First-principles data

Formula & Space group & Case & Functional & Remark & Result & lab value \\
\hline
Al$_3$AsSb$_2$ & #156 & strained +3% in shear between [0001] and [1$\bar{1}$00] & PET-MAD-S 1.6+D3(BJ) (machine-learned potential) & - & ΔE vs. the undeformed cell 1.966 meV per atom; τ$_{shear}$ 0.819 GPa & - \\
L12 PdCu3 & Pm-3m & -1% biaxial strain in the (001) plane & PET-OMat-S (machine-learned potential) & - & lowest zone-centre optic mode frequency (negative when imaginary) 142.3 cm^-1 & - \\
Ni4AgCuSn2 & R-3m & +0.75% biaxial strain in the (10-10) plane & PBEsol & - & average DOS within approximately ±0.2 eV of the Fermi level 0.583 states/eV per atom & - \\
tungsten iridium oxide (WIrO$_4$) & #47 & [100] axis strained uniaxially by -0.5% & vdW-DF-cx & - & average DOS within approximately ±0.4 eV of the Fermi level 0.472 states/eV per atom & - \\
Ni & #225 & spin-restricted & AM05 & - & energy with respect to the ferromagnetically initialized state 58.84 meV per Ni atom & - \\
barium aluminum titanium oxide (BaAl$_2$TiO$_6$) & #123 & - & MACE-MPA-0 (machine-learned potential) & - & isotropic shear modulus μ (Hill approximation) 81.10 GPa; Young's modulus (Voigt–Reuss–Hill average) 210.1 GPa; elastic tensor component C$_{11}$ 279.6 GPa; elastic tensor component C$_{12}$ 154.0 GPa; elastic tensor component C$_{13}$ 96.04 GPa; elastic tensor component C$_{33}$ 292.2 GPa & - \\
LiGaS2 & Fdd2 & - & PET-OMat-S+D3(BJ) (machine-learned potential) & - & mean atomic volume 19.5 Å³ per atom & LiGaS2 (Pna21): volume = 20.01 Å³/atom (diffraction) \\
AgSbPCl & #38 & - & PBE+D3(BJ) & - & lattice parameter a 3.978 Å; b 3.800 Å; c-axis lattice parameter 22.53 Å; D$_{calc}$ 5.773 g/cm³; nearest-neighbor distance averaged over all atoms 2.621 Å; minimum first-shell distance around Sb 2.634 Å & - \\
sodium zinc oxide (Na$_2$Zn$_2$O$_3$) & #96 & - & HSE06@PBE & - & calculated bandgap 3.02 eV & - \\
tin titanium selenide (SnTi$_3$Se$_8$) & #81 & - & GFN1-xTB (tight binding) & doubtful: it relaxed to a cell whose proportions differ from the given one's by over 8% & calculated bandgap 0.77 eV & - \\
Ba$_2$SbTaO$_6$ & #123 & - & PET-OMat-S (machine-learned potential) & - & mean atomic volume 15.6 Å³ per atom & - \\
indium gallium nitride (InGaN$_2$) & #8 & - & HSE06@PBE & - & calculated lowest direct bandgap 1.499 eV & In0.5Ga0.5N (alloy, wurtzite, P63mc): band gap = 1.75 eV (film, 295 K, optical absorption) \\
magnesium mercury zinc telluride (Mg$_2$HgZn$_2$Te$_5$) & #160 & R3m chemical order, 12% hetero-pairs & PBE & - & D$_{calc}$ 5.130 g/cm³; nearest-neighbor distance averaged over all atoms 2.744 Å; lattice parameter a 4.533 Å; c-axis lattice parameter 111.1 Å & - \\
Sc2InGaO6 & P-6m2 & - & PBE & - & lowest zone-centre optic mode frequency (negative when imaginary) -119.6 cm^-1 & - \\
barium fluoride (BaF$_2$) & #225 & cell parameters taken from SrF$_2$ & HSE06@PBE & - & calculated bandgap 9.48 eV & unstrained BaF2 (fluorite, Fm-3m): band gap = 10.59 eV (low temperature) \\
ZrSSe & P3m1 & - & optB88-vdW & - & elastic tensor component C$_{13}$ 10.97 GPa; elastic tensor component C$_{33}$ 40.12 GPa; elastic tensor component C$_{44}$ 10.41 GPa; Hill-averaged Poisson ratio 0.236 & - \\
barium lanthanum tantalum oxide (Ba$_2$LaTaO$_6$) & #12 & +2% biaxial strain parallel to (001), zero out-of-plane strain & PBEsol & - & nearest-neighbor distance averaged over all atoms 2.196 Å; minimum first-shell distance around O 2.018 Å; d$_{max}$ from O to its first coordination shell 2.021 Å & - \\
cadmium iron oxide (Cd$_2$FeO$_6$) & - & nanosheet & PBE & doubtful: the run may have ended in a false, metastable or unconverged electronic or spin state & average DOS within approximately ±0.2 eV of the Fermi level 1.113 states/eV per atom; degree of spin polarisation around E$_F$ 4.87 %; highest spin magnetic moment among all atomic sites 2.260 Bohr magnetons & - \\
cubic BiI$_6$RbTl$_2$ & #225 & - & PBEsol & - & D$_{calc}$ 4.790 g/cm³; nearest-neighbor distance averaged over all atoms 3.339 Å; lattice parameter a 12.66 Å; ⟨d$_{NN}$⟩ (Tl site, 12-fold coordination) 4.480 Å & - \\
TaNb4C5 & R-3m & +4.5% biaxial strain in the (0001) plane & PBE & - & ΔE vs. the undeformed cell 75.22 meV per atom; avg. in-plane stress (+ = tension) 22.44 GPa & - \\
Li2HfTeO6 & R3 & - & LDA & doubtful & hole conductivity effective mass (directional harmonic mean) 2.334 m₀ & - \\
ScYN2 & P3m1 & - & HSE06 & - & calculated lowest direct bandgap 3.071 eV & - \\
lanthanum bismuth aluminum oxide (LaBiAl$_2$O$_6$) & #121 & [001] axis strained uniaxially by -1% & r2SCAN & - & ΔE vs. the undeformed cell 0.916 meV per atom; uniaxial stress (+ tensile, − compressive) -2.589 GPa & - \\
Sn4SeTe3 & C2/m & - & PET-OMAD-S (machine-learned potential) & - & ΔE$_f$ -0.33 eV per atom & - \\
Mo$_2$W$_2$S$_7$Se & #156 & -1% equibiaxial strain in (0001) & PBEsol & - & calculated lowest direct bandgap 1.203 eV & - \\
Cs-Bi compound Cs$_3$Bi$_2$ & #15 & [100] axis strained uniaxially by +0.5% & PBEsol & - & d$_{max}$ from Bi to its first coordination shell 2.940 Å; average Poisson strain -0.155 % & - \\
Fe-Co-Mn compound Fe$_3$Co$_4$Mn$_5$ & #47 & - & MACE-MPA-0 (machine-learned potential) & - & ΔE$_f$ 0.03 eV per atom & - \\
rutile (TiO$_2$) & - & - & SCAN & - & bulk modulus B$_0$ 237 GPa & bulk modulus = 215.5 GPa (rutile, adiabatic, ultrasonic) \\
Sb$_3$O$_7$F & #65 & - & PET-OMat-S (machine-learned potential) & - & mean atomic volume 12.4 Å³ per atom & - \\
Mg-Cu compound MgCu$_2$ & #227 & P = 5 GPa & LAK & - & average DOS within approximately ±0.2 eV of the Fermi level 0.408 states/eV per atom & - \\
potassium titanium chloride (K$_2$TiCl$_6$) & #14 & cell parameters taken from K$_2$SnCl$_6$ & HSEsol & - & calculated lowest direct bandgap 3.611 eV & - \\
cesium gold aluminum iodide (Cs$_2$AuAlI$_6$) & #123 & - & PBE & - & ΔE$_f$ -0.95 eV per atom & - \\